DFT results

Task: estimate the hybrid DFT (HSE06) result for Mo₃Pt₂Cu₃ (P-4m2, tetragonal).
Answer: calculated energy gap 0.00 eV

Task: estimate the DFT (PBEsol) result for ZnAl₂GeO₆ (R3, rhombohedral) (on the lattice of ZnAl2SnO6).
Answer: static relative permittivity 16.3

Task: estimate the PET-OMat-S (machine-learned potential) result for LaAg₄Zn₂ (I4/mmm, tetragonal).
Answer: average volume per atom 19.6 Å³/atom

Q: What does DFT (r2SCAN) give for Y₆C₂NO₃ (C2/m, monoclinic)?
A: The lowest Γ-point phonon frequency excluding acoustic modes (imaginary reported as negative) is 138.5 1/cm.

Q: What does DFT (r2SCAN) give for LaPt2Al (R-3m)?
A: The lowest Γ-point phonon frequency excluding acoustic modes (imaginary reported as negative) is 87.01 1/cm.

Q: What does DFT (r2SCAN) give for TaNbCo₃Ag (R3m, rhombohedral) (on the lattice of TaNbCo3Cu) (remark: without LO-TO splitting)?
A: The highest phonon wavenumber at q = 0 (without LO–TO splitting) is 448 1/cm.

Q: What does MACE-MPA-0 (machine-learned potential) give for OsPd₅ (Cmmm, orthorhombic)?
A: The incompressibility is 182 GPa.

Task: estimate the optB88-vdW result for Cd₃Mg₄S₆Se (R3m, rhombohedral) (remark: doubtful: it includes the strain energy of another functional's geometry).
Answer: E_form -1.22 eV/atom

Q: What does MS1 give for Pt₅Zn (P4/mmm, tetragonal)?
A: The average volume per atom is 14.5 Å³/atom.

Task: estimate the DFT (r2SCAN) result for La₂NiCu (Amm2, orthorhombic).
Answer: E_form -0.20 eV/atom

Q: What does hybrid DFT (HSE06) give for K2HfTeO6 (Fm-3m) (-2.4% uniaxial strain along [001])?
A: The calculated E_g^dir is 4.534 eV.

Q: What does r2SCAN+D3(BJ) give for gallium telluride (R-3m, rhombohedral)?
A: The lowest Γ-point phonon frequency excluding acoustic modes (imaginary reported as negative) is 48.73 1/cm.

Task: estimate the hybrid DFT (HSE06) result for In₄N₃P (P3m1, trigonal).
Answer: lowest Γ-point phonon frequency excluding acoustic modes (imaginary reported as negative) 46.70 1/cm

Measurements on unstrained SiP (Cmc21) find a band gap of 1.71 eV.
Q: What does OFR2 give for silicon phosphide (R3m, rhombohedral) (+3% uniaxial strain along [1-100], other dimensions held) (remark: doubtful: the gap is so narrow that the bands may be crossed or inverted)?
A: The calculated E_g^dir is 1.664 eV.

Q: What does SevenNet-0+D3(BJ) (machine-learned potential) give for OsRuFe2P8 (C2/m)?
A: The average volume per atom is 13.3 Å³/atom.

Task: estimate the DFT (PBEsol) result for LaEr₂In (P4/mmm, tetragonal).
Answer: average volume per atom 29.9 Å³/atom